Computed values

Crystal  Symmetry  Case  experiment  Functional  Volume [Å³/atom]
MnFeAlAs  No. 4  -  -  PBEsol  13
Pb2BiNbO6  No. 38  ε_[001] = -2%, uniaxial  -  PBE  18
MnCoNi4Al4  P4mm  -  -  PBE  12
Ga6N5P  P3m1  -  -  PET-OMat-S (machine-learned potential)  13
ordered CsCl0.5Br0.5  No. 12  +0.8% (001) biaxial strain  -  PBE  48
L12 Fe3Pt  No. 221  under 6 GPa  Fe3Pt (Pm-3m) at ambient pressure: volume 12.97 Å³/atom (diffraction)  MACE-MPA-0 (machine-learned potential)  13
YInP2  P4/mmm  -  -  rVV10  23
half-Heusler TiCoSb  F-43m  -2.4% biaxial strain in the (111) plane  -  PBE  17
ZrP2S6  No. 43  +2.4% (100) biaxial strain  -  PBEsol  28
ordered Sn0.125Ge0.875  No. 38  ε_[100] = +1%, uniaxial  -  PET-OMAD-S (machine-learned potential)  24
ordered TaMoS3.5Se0.5  No. 156  -  -  PBE+D3(BJ)  18
ordered Hf0.25Zr0.25Ti0.5O2  No. 89  -  -  PBEsol  10
BN  P63/mmc  -  volume 9.04 Å³/atom (diffraction)  GFN1-xTB (tight binding)  9
paraelectric LiNbO3  R-3c  -  volume 10.29 Å³/atom (diffraction)  MACE-MPA-0 (machine-learned potential)  11
Mg2SnGeO6  R3  +1% biaxial strain in the (11-20) plane  -  MACE-MPA-0 (machine-learned potential)  11
ordered GaTe0.25Se0.5S0.25  No. 8  -2.4% (001) biaxial strain  -  LDA  21